Calculated properties

Within LDA, Fe6Ga2N [P4/mmm] is found to have a net magnetic moment of 0.99 μB/atom. Within SOGGA, CoIr₄Ta₃ [P4/mmm, No. 123] is found to have a net magnetic moment of 0.29 μB/atom. MnFeGe [P63/mmc] (at 3 GPa) was studied in PBEsol+SOC, where its net magnetic moment equals 0.89 μB/atom. MnFe2Si3 [Cmmm] was studied in HSE, where its net magnetic moment equals 1.07 μB/atom. Within r²SCAN, LaNiO2 [P4/mmm] (at 10 GPa) is found to have a net magnetic moment of 0.23 μB/atom. nickel tantalate [P-42₁m, No. 113] was studied in rMGGAC, where its net magnetic moment equals 0.22 μB/atom. Within MS1, CuAuPt₄Co₂ [P4mm, No. 99] is found to have a net magnetic moment of 0.62 μB/atom. As measured, UAsS (P4/nmm) has a saturation moment per atom of 0.39 μB (4.2 K, spontaneous moment from easy-axis magnetisation). UAsS [P4/nmm] was studied in r²SCAN, where its net magnetic moment equals 0.90 μB/atom. Experimentally, unstrained PtNi (disordered, Fm-3m) has a saturation moment per atom of 0.25 μB (disordered, vibrating sample magnetometer). Within vdW-DF2, PtNi [P2/m, No. 10] (uniaxial strain ∥ [001]: +3%) is found to have a net magnetic moment of 0.45 μB/atom. Within r²SCAN, HfVS₄ [I-4, No. 82] (magnetic moments reversed on every other (001) plane) is found to have a net magnetic moment of 0.00 μB/atom. Within r²SCAN, Fe₃Sr₂O₅ [Cmmm, No. 65] (magnetic moments reversed on every other (100) plane) is found to have a net magnetic moment of 0.00 μB/atom. AuCoTi₂ [P4/mmm, No. 123] was studied in HSE, where its net magnetic moment equals 0.46 μB/atom.